Computed values

Q: What does DFT-r2SCAN give for hexagonal GdC6 (P6/mmm, #191)?
A: The E_form is -0.1 eV/atom.

Q: What does DFT-HSE06 give for Li4LuO2F3 (R3m)?
A: The calculated direct gap Eg^dir is 6.32 eV, the crystal density is 4.28 g cm⁻³ and the E_compound − E_competing phases is 53 meV/atom.

Q: What does DFT-r2SCAN give for orthorhombic NaPd2CuZn2 (Cmmm, #65)?
A: The total magnetic moment per atom is 0.0 μ_B/atom.

Q: What does DFT-r2SCAN give for tetragonal LiMg2AlO4 (I4/mmm, #139)?
A: The volume per atom is 9 Å³/atom.

Task: estimate the HSE06+D3 result for As4O6 (R3c).
Answer: volume per atom 17 Å³/atom
In experiments on As4O6 (P21/c), the volume is 15.41 Å³/atom (diffraction).

Task: estimate the DFT-r2SCAN result for tetragonal LiNbN2 (I41/amd, #141).
Answer: crystal density 5.29 g cm⁻³, E_compound − E_competing phases 14 meV/atom, E_coh 5.52 eV/atom and total density of states (TDOS) at EF 0.02 per eV per atom

Task: estimate the r2SCAN+rVV10 result for hexagonal CsCdAs (P63/mmc, #194).
Answer: total magnetic moment per atom 0.0 μ_B/atom

Q: What does DD-RSH-CAM with spin-orbit coupling give for Zn3Te2S (I-4m2)?
A: The calculated bandgap difference (lowest direct − fundamental, DD-RSH-CAM) is 0.00 eV.